We ran DFT (LDA) on a sheet of NbMoS2Se2 in Pm (2 layers) and found that its work function is 5.95 eV.
We ran DFT (r2SCAN) on indium(II) selenide in Pnnm (remark: doubtful: it relaxed to a cell whose proportions differ from the given one's by over 8%) and found that its calculated widest gap near the Fermi level is 1.564 eV and its calculated gap between filled and empty levels is 1.564 eV. As measured, InSe (layered bulk crystal, polytype not specified, R3m) has a band gap of 1.35 eV (optical transmission).
We ran DFT (LDA) on YInSc$_2$N$_4$ in Pmm2 and found that its volume is 12.1 Å³/atom.
We ran PBE+D3(BJ) on InGa$_3$O$_6$ in R3 (remark: doubtful: it includes the strain energy of another functional's geometry) and found that its energy of formation is -1.81 eV/atom.
We ran DFT-PBEsol on a neutral Ba vacancy in barium metastannate in Cmmm (biaxial ε$_∥$ = -1.2% on (110), 30 atoms/cell) (remark: doubtful: the moment doesn't fit the electron count, so bands are partly filled on this k-mesh) and found that its net spin moment of the cell is 0.964 μB and its largest spin moment on one atom is 0.063 μB.
When Ba3N in P63/mcm is calculated with AM05, the density of states within about 0.4 eV of the Fermi level is 0.866 states/eV per atom.
When the (100) surface of orthorhombic PtSi in Pnma (8.4 Å film) is calculated with DFT-PBEsol, the density of states within about 0.2 eV of the Fermi level is 0.352 states/eV per atom.
When Si$_2$SnGeO$_8$ in Cmm2 is calculated with DFT-PBEsol, the calculated widest gap near the Fermi level is 2.393 eV and the calculated gap between filled and empty levels is 2.393 eV.
When a Bi atom occupying a Se lattice site (site 2 of 3) in Mo$_2$Se$_3$Te in P3m1 (1 out of 12) is calculated with B3LYP, the calculated widest gap near the Fermi level is 0.677 eV and the calculated gap between filled and empty levels is 0.000 eV. In the lab, Mo2Se3Te (alloy, P63/mmc) shows an optical gap of 1.42 eV (1 layer, photoluminescence peak).
We ran DFT-PBE on the (11-20) surface of AgCuBr2 in R3m (8.4 Å film) and found that its electron affinity is 4.21 eV.
We ran DFT-PBEsol on a (110) slab of Ti$_2$CN in P4/mmm (6.4 Å thin film) and found that its mean distance to the nearest neighbour is 2.076 Å, its distance between the film's outermost nuclei is 4.380 Å and its shortest distance between two atoms is 2.008 Å.
When a neutral C vacancy (next to 1 Si and 3 Ti) in TiSiC$_2$ in P3m1 (36 atoms per supercell) is calculated with DFT-PBE (remark: doubtful), the net spin moment of the cell is 0.376 μB and the largest spin moment on one atom is 0.096 μB.
We ran DFT-PBE on a Cl atom occupying a C lattice site in Nb$_2$CN in P$\bar{6}$m2 (1 out of 12) (remark: doubtful: it includes the strain energy of another functional's geometry) and found that its substitution energy is 0.56 eV.
We ran DFT-PBEsol on Al$_3$PAs$_2$ in I$\bar{4}$m2 and found that its transverse speed of sound in a polycrystal is 3.548 km/s and its elastic Debye temperature is 419.0 K.
When a neutral Nb vacancy (5-fold site) in Zr2Nb3SiCN3 in Cm (30-atom cell) is calculated with DFT-PBE, the density of states within about 0.4 eV of the Fermi level is 0.368 states/eV per atom.
When AgAu in P6$_3$/mmc is calculated with DFT (LDA), the density of states within about 0.4 eV of the Fermi level is 0.274 states/eV per atom, the highest zone-centre vibration of the computed cell is 176.9 cm⁻¹ and the energy of mixing from Au and Ag in the P63/mmc structure is -43.04 meV/atom.
We ran DFT-PBEsol on FeCo$_5$ in P$\bar{6}$m2 and found that its density of states within about 0.4 eV of the Fermi level is 1.215 states/eV per atom, its spin polarisation near the Fermi level is -25.49 % and its largest spin moment on one atom is 2.137 μB.
We ran PET-OMAD-S (machine-learned potential) on lithium aluminum disulfide in R3m and found that its bulk modulus is 44 GPa.
We ran DFT-PBEsol on a Hg atom occupying an Al lattice site (site 4 of 5) in TiMoAl$_{10}$ in P312 (1 out of 30) and found that its lattice constant a is 4.963 Å, its lattice constant c is 8.888 Å, its mean distance from the doped site to its 12 nearest neighbours is 2.866 Å and its change in volume per atom is 1.333 %.
We ran HSE06@PBE on a (100) slab of silicon(IV) oxide (~13 Å thick) and found that its electron affinity is 3.41 eV.
When a (001) film of LiAg (about 9 Å thick, with Pd for the outermost Ag) is calculated with DFT-PBE, the work function is 3.53 eV.
We ran DFT-PBEsol on a neutral Hf vacancy in Sr$_2$HfTiO$_6$ in I4/m (40 atoms per supercell) and found that its mean outward shift of the defect site's first shell of neighbours is 0.054 Å and its largest shift of a host atom is 0.204 Å.
We ran PBE+D3(BJ) on a neutral W vacancy in MoWS4 in P-6m2 (24-atom cell) and found that its mean outward shift of the defect site's first shell of neighbours is 0.000 Å and its largest shift of a host atom is 0.078 Å.
We ran DFT (r2SCAN) on HfZrCN in P3m1 and found that its density of states within about 0.4 eV of the Fermi level is 0.290 states/eV per atom.
We ran HSE06@PBE on lanthanum aluminium oxide in Imma and found that its calculated band gap is 5.60 eV. In experiments on LaAlO3 (R-3c), the band gap is 5.6 eV (single crystal, optical measurement).
We ran hybrid DFT (HSE06) on an ultrathin sheet of WMoS$_2$Se$_2$ (remark: doubtful) and found that its ionization energy is 6.35 eV.
When a (001) slab of baddeleyite (zirconium(IV) oxide) (5.2 Å thin film) is calculated with DFT-PBEsol, the ionization energy is 7.13 eV.
We ran DFT (r2SCAN) on N substituting for O in Mg2ZrO4 in I-42d (12.5% N) and found that its lattice constant a is 7.327 Å, its lattice constant c is 7.245 Å, its mean distance from the doped site to its 3 nearest neighbours is 2.055 Å and its change in volume per atom is 2.500 %.
We ran DFT-PBE on an ultrathin sheet of Sn$_3$S$_2$O$_4$ and found that its calculated band gap is 2.85 eV.
When the (100) surface of Cu2NI in I-4m2 (5.3 Å film) is calculated with DFT (LDA), the density of states within about 0.2 eV of the Fermi level is 0.585 states/eV per atom.
We ran PET-OMat-S (machine-learned potential) on Ni$_4$BiAs$_3$P$_4$ in P1 and found that its shear modulus (Hill average) is 52.31 GPa, its Young's modulus (Hill average) is 136.1 GPa, its highest zone-centre vibration of the computed cell is 375.7 cm⁻¹ and its energy of mixing from NiAsP and NiBiP in the Pca21 structure is 34.77 meV/atom.
When tetragonal magnesium difluoride is calculated with DFT (LDA), the calculated smallest direct gap is 6.629 eV. Experimentally, it has a band gap of 12.4 eV (reflectance).